formula	symmetry	case	theory	remark	result	expt.
wurtzite AlN	P63mc	at 3 GPa	DFT (r2SCAN)	-	cell volume per atom 10.3 Å³ per atom	AlN (P63mc) at ambient pressure: volume = 10.43 Å³/atom (diffraction)
LaAgO3	R-3c	initial space group R3c	DFT-PBEsol	doubtful	DOS near E_F (about ±0.2 eV) 0.197 states/eV per atom	-
CaPbTe2	P4/mmm	ε_biax = +2.4% in the (001) plane, all other strains zero	DFT-PBE	-	directional harmonic mean hole mass ⟨1/m_h*⟩⁻¹ 0.185 m_e; elastic strain energy 11.48 meV atom⁻¹; average in-plane normal stress (+ tensile, − compressive) 2.111 GPa	-
SbInSe2Te	R3m	-	PBE+D3(BJ)	doubtful: the gap is so narrow that the bands may be crossed or inverted	calculated bandgap energy 0.12 eV	-
Tl2SnCl6	Fm-3m	-3.6% biaxial strain in the (001) plane, other dimensions held	DFT (LDA)	-	elastic strain energy 18.53 meV atom⁻¹; average in-plane normal stress (+ tensile, − compressive) -3.853 GPa	-
ordered In1.5Al0.5O3	R3	-	DFT-PBEsol	-	cell volume per atom 11.6 Å³ per atom	-
ordered Mg0.8Zn0.2O	I4/m	-1% (001) biaxial strain	DFT-PBEsol	-	a-axis lattice constant 6.612 Å; unit cell dimension c 4.252 Å; crystal density 4.334 g/cm3; mean NN distance 2.080 Å; shortest Zn–neighbor distance in the first coordination shell 2.121 Å; maximum first-shell bond length around zinc 2.126 Å	-
FePtCo6	P4/mmm	strained +1.8% in shear between [001] and [100]	EAM (force field)	-	elastic strain energy 1.154 meV atom⁻¹; shear component of the stress tensor 1.786 GPa	-
Ca4HfN4	P-1	-	DFT (r2SCAN)	-	a-axis lattice constant 6.105 Å; unit cell dimension b 6.109 Å; unit cell dimension c 9.268 Å; crystal density 4.323 g/cm3; mean NN distance 2.225 Å; shortest N–neighbor distance in the first coordination shell 2.044 Å	-
Mg2N2O7	C2/m	-	MACE-MPA-0+D3(BJ) (machine-learned potential)	-	heat of formation -1.09 eV atom⁻¹	-
Hf3Co4Pb4	Immm	-	DFT-PBE	-	a-axis lattice constant 4.075 Å; unit cell dimension b 7.173 Å; unit cell dimension c 14.23 Å	-
NiIn2O4	I4/mmm	at the lattice parameters of NiY2O4	r2SCAN+rVV10	-	magnetic moment per atom 0.24 Bohr magnetons per atom	-
ordered Al0.5In0.5N	C2/m	-	SevenNet-0 (machine-learned potential)	-	cell volume per atom 11.1 Å³ per atom	-
RuIr2VO8	Cmm2	-	DFT-PBEsol	-	magnetic moment per atom 0.05 Bohr magnetons per atom	-
ordered Sn0.25Si0.75O2	C2/m	-	LDA (VWN)	-	electron band mass 0.39 m_e	-
CuSnO2	-	sheet, +0.75% biaxial strain in its plane	DFT-PBEsol	doubtful: the average over energy may be far from the value at the Fermi level itself, and can even change the other way	DOS near E_F (about ±0.2 eV) 0.271 states/eV per atom	-
Sr2HfPbO6	I4/m	-	DFT (r2SCAN)	doubtful	directional harmonic mean hole mass ⟨1/m_h*⟩⁻¹ 1.347 m_e	-
L10 PtZn	-	external pressure of 6 GPa	CHGNet 0.3.0 (machine-learned potential)	doubtful: it relaxed to a cell whose proportions differ from the given one's by over 8%; without LO-TO splitting	highest optical phonon frequency at Γ 163 cm^-1	-
willemite-II trisilicon tetranitride	-	external pressure of 4 GPa	PBE+D3	-	cell volume per atom 9.6 Å³ per atom	Si3N4 (P63/m) at ambient pressure: volume = 10.39 Å³/atom (150 K, diffraction)
Mn5Pd	P-3m1	-	MACE-MPA-0 (machine-learned potential)	-	cell volume per atom 12.2 Å³ per atom	-
Ba4Sb3	I-43d	-	MACE-MPA-0 (machine-learned potential)	without LO-TO splitting	highest optical phonon frequency at Γ 98 cm^-1	-
Y3PbC	Pm-3m	-	DFT (LDA)	-	DOS near E_F (about ±0.2 eV) 0.418 states/eV per atom; G_VRH 67.02 GPa; aggregate Young's modulus Y (VRH) 161.3 GPa; single-crystal elastic constant C11 198.5 GPa; single-crystal elastic constant C12 36.60 GPa; single-crystal elastic constant C44 59.07 GPa	-
Ag2Ni3Sn2	C2/m	+1.5% [010] uniaxial strain	rSCAN	-	cell volume per atom 17.1 Å³ per atom	-
α-plumbous oxide	P4/nmm	-	PET-OMat-S+D3(BJ) (machine-learned potential)	-	lowest zone-center optical phonon frequency (negative if imaginary) 80.10 cm^-1	-
Ru2CoPtSi8	R3m	-	DFT-PBEsol	-	DOS near E_F (about ±0.4 eV) 0.366 states/eV per atom	-
YLuO3	R32	-2% (11-20) biaxial strain	SevenNet-0 (machine-learned potential)	-	cell volume per atom 14.0 Å³ per atom	-
KVSO6	P2_12_12_1	strained +1.8% in shear between [100] and [010]	revPBE	-	calculated direct gap E_g,dir 1.817 eV	-
RbGd2CuSe4	Cmcm	-	PBE+U	-	heat of formation -1.73 eV atom⁻¹	-
AgBiO2	R-3m	-	DFT-PBEsol	-	single-crystal elastic constant C33 202.0 GPa; single-crystal elastic constant C44 6.68 GPa; polycrystalline Poisson's ratio ν (Hill average) 0.416	-
CuSe	P4/nmm	+1.6% uniaxial strain along [110], other dimensions held	PBE+D3(BJ)	-	lowest zone-center optical phonon frequency (negative if imaginary) 104.6 cm^-1	-
Sc2Al3BN6	Cm	-	DFT-PBEsol	-	electron band mass 1.27 m_e	-
zirconium(IV) silicate (ZrSiO4)	R-3m	-	DFT-PBEsol	without LO-TO splitting	highest optical phonon frequency at Γ 622 cm^-1	ZrSiO4 (zircon, tetragonal, I41/amd): highest zone-centre phonon = 1008 cm⁻¹ (Raman spectroscopy)